When MnPtTe2 (space group Pmma) is calculated with PBE, the computed bandgap is 0.0 eV. When Pb4SSe2Te (space group R3m) (biaxial ε∥ = -0.5%, (0001) plane) is calculated with PBE, the cell volume per atom is 30 Å^3/atom. We ran PBE on YAlN2 (space group R-3m) and found that its hole effective mass (harmonic mean over directions) is 0.397 m_0. When a nanosheet of WS2 (tungsten disulphide) is calculated with PBE, the E_vac − EF is 4.9 eV. We ran LDA on NbP (space group I41md) (+2% uniaxial strain along [001], other dimensions held) and found that its E_strained − E_unstrained is 5.252 meV atom⁻¹ and its longitudinal stress in uniaxial tension (+) or compression (−) is 5.428 GPa. When BaHfO6SrTi (space group Pmmm) is calculated with PBEsol, the computed min. direct gap is 2.502 eV. When zircon-type ScPO4 (space group I41/amd) (-1% biaxial strain in the (001) plane) is calculated with PBEsol (remark: without LO-TO splitting), the highest optical phonon frequency at Γ is 1063 1/cm. We ran SCAN on InGaNSb (space group R3m) and found that its formation energy per atom is 0.1 eV per atom. We ran PET-OMat-S (machine-learned potential) on H4NBr (space group P-43m) and found that its bulk modulus B is 25 GPa. In the lab, H4NBr (solid, Pm-3m) shows a bulk modulus of 16.7 GPa (single crystal, 280 K, from single-crystal elastic constants, cubic). When ordered Hg0.5Zn0.5Se (space group P-4m2) is calculated with r2SCAN+D3(BJ), the electron effective mass is 0.04 m_0. We ran LDA on As2CaGeZn (space group P-6m2) (remark: doubtful: it includes the strain energy of another functional's geometry) and found that its formation energy per atom is -0.4 eV per atom. When TlSbO2 (space group P4mm) (-2.25% biaxial strain in the (001) plane, other dimensions held) is calculated with PBE+D3(BJ), the computed bandgap is 0.8 eV. When CaCoOSe (space group Cmcm) is calculated with PBEsol, the DOS within ~0.2 eV of EF is 0.722 states/eV per atom, the degree of spin polarisation around EF is -19.61 % and the highest spin moment of any atom is 1.353 μ_B. We ran HSE06@PBE on Cs2PbO3 (space group Cmcm) and found that its computed min. direct gap is 2.972 eV. We ran PBE on rock-salt indium(III) arsenide (remark: without LO-TO splitting) and found that its highest optical phonon frequency at Γ is 109 1/cm. In the lab, InAs (F-43m) shows a highest zone-centre phonon of 215 cm⁻¹ (polycrystal, far-infrared reflectivity). When Al4As2PSb (space group Amm2) is calculated with PET-OMat-S (machine-learned potential) (remark: without LO-TO splitting), the highest optical phonon frequency at Γ is 380 1/cm.